First-principles data

Calculations on the (312) CaPt4Ga2 surface (space group No. 139) with r²SCAN yield a surface energy γ of 0.82 J/m2.
As measured, YRh (Pm-3m) has a formation enthalpy of -152 kJ/mol, or -0.789 eV/atom (298 K, high temperature calorimetry). Calculations on B2 YRh (space group Pm-3m) with r²SCAN yield a ΔH_f of -0.88 eV atom⁻¹.
Calculations on Ag16Ga8Al8OSe31 (space group No. 1) with HSEsol yield a bandgap calculated with spin–orbit coupling (SOC) of 1.70 eV, a crystallographic density D_x of 5.42 g/cm³ and an energy relative to competing phases of 36 meV atom⁻¹.
With the study of doping limits (r2SCAN+rVV10, against HSE06's band edges), we obtain for YCuTe2 (space group P2/m) an n-type doping limit below the CBM of 0.438 eV and a lowest Fermi level attainable by p-type doping, referenced to the VBM of -0.34 eV.
Calculations on the (105) surface of La5Sb4Te (space group Immm) with r2SCAN+rVV10 yield a surface energy γ of 0.67 J/m2.
With r²SCAN, we obtain for a neutral Te-site vacancy in Cd2GeTe4 (space group No. 82) a vacancy-induced change in total magnetic moment of 0.00 μB.
Calculations on MnW12Mo11O48 (space group No. 65) with r2SCAN+U (remark: the magnetic order is undecided) yield a total magnetic moment per atom of 0.54 μ_B/atom.
With r²SCAN, we obtain for CdInAsTe (space group R3m) a cell volume per atom of 31.6 Å^3/atom.
Calculations on the (110) Ba2SnS4 surface (space group No. 14) with r²SCAN yield a surface energy γ of 0.29 J/m2.
With r²SCAN, we obtain for Mn2P5O16 (space group No. 13) a bulk elastic modulus of 50 GPa.
Calculations on the (101) LuOsB2 surface (space group No. 62) with r²SCAN yield a surface energy γ of 2.24 J/m2.
Calculations on the (11-1) surface of Ca2FeN2 (space group C2/m) with r²SCAN yield a surface energy γ of 1.03 J/m2.
With r²SCAN, we obtain for MnFe3Al4 (space group No. 123) (spin-restricted) a cell volume per atom of 11.6 Å^3/atom.
With r²SCAN, we obtain for ScMoGe (space group No. 62) a bulk elastic modulus of 142 GPa.
With r²SCAN, we obtain for ZrTa2C2 (space group No. 166) a shear modulus μ of 166 GPa and a Young's modulus of 408 GPa.
Calculations on Zr4Si3Sb5 (space group P-4m2) with r²SCAN yield a cell volume per atom of 21.3 Å^3/atom.
With r²SCAN, we obtain for Ba2CuScO4 (space group No. 123) a high-frequency dielectric constant ε_∞ (r2SCAN) of 4.45.
Calculations on the (11-20) Mg3TeO6 surface (space group No. 148) with r²SCAN yield an ionization potential (IP) of 5.78 eV.
Calculations on the (01-18) Ba2Sr(AsO4)2 surface (space group No. 166) with r²SCAN yield a surface energy γ of 0.67 J/m2.
Calculations on Sc2Ti3O9 (space group No. 12) with r2SCAN+rVV10 yield a cell volume per atom of 11.5 Å^3/atom.
With vdW-DF-cx, we obtain for Pr2PbO (space group No. 129) a crystallographic density D_x of 8.34 g/cm³, an energy relative to competing phases of -20 meV atom⁻¹ and a total DOS at the Fermi energy of 0.29 per eV per atom.
With learned potential, on a structure that it relaxed and DFT didn't, we obtain for the (10-10) Ti2SiC surface (space group No. 194) a MLIP adsorption energy of Cl (MLIP-relaxed structure, no DFT relaxation) of -1.80 eV, an OH adsorption energy from a machine learning potential (structure relaxed with that potential, not DFT) of -1.09 eV and a machine-learning force field (MLFF) ΔE_ads(Cl) − ΔE_ads(OH) after MLFF relaxation with no DFT refinement of -0.71 eV.
Calculations on Ba4TiN4 (space group No. 2) with r²SCAN yield a bulk elastic modulus of 53 GPa.
Calculations on the (10-12) Ta2CSe2 surface (space group No. 156) with vdW-DF-cx yield a surface energy γ of 1.41 J/m2.
Calculations on the (10-1) Ga3Mo(NO2)4(NO3)16 surface (space group No. 1) with r2SCAN+rVV10 (remark: perhaps lowered by a distortion) yield a surface energy γ of 0.19 J/m2.
Experimentally, Ba2WO5 (Pnma) has a band gap of 3.9 eV (powder, UV-vis diffuse reflectance). Calculations on Ba2WO5 (space group Pnma) with HSE06 yield a calculated energy gap of 4.28 eV.
With r2SCAN+U+rVV10, we obtain for CdI2-type NiO2 a bulk elastic modulus of 85 GPa.
With r2SCAN+rVV10, we obtain for the (11-2) CuMgInTe3 surface (space group No. 8) a surface energy γ of 0.52 J/m2.
With r²SCAN, we obtain for Li3CuMg8In4S16 (space group No. 8) a ΔH_f of -1.33 eV atom⁻¹.
Calculations on the (112) Cu3GaS4 surface (space group No. 121) with r²SCAN yield a surface energy γ of 0.63 J/m2.
Calculations on LuBi3O6 (space group R-3) with HSE06 yield a calculated minimum direct energy gap of 3.58 eV.
Calculations on the (102) CdIn2GeAs4 surface (space group No. 121) with r2SCAN+rVV10 yield an ionization potential (IP) of 5.08 eV.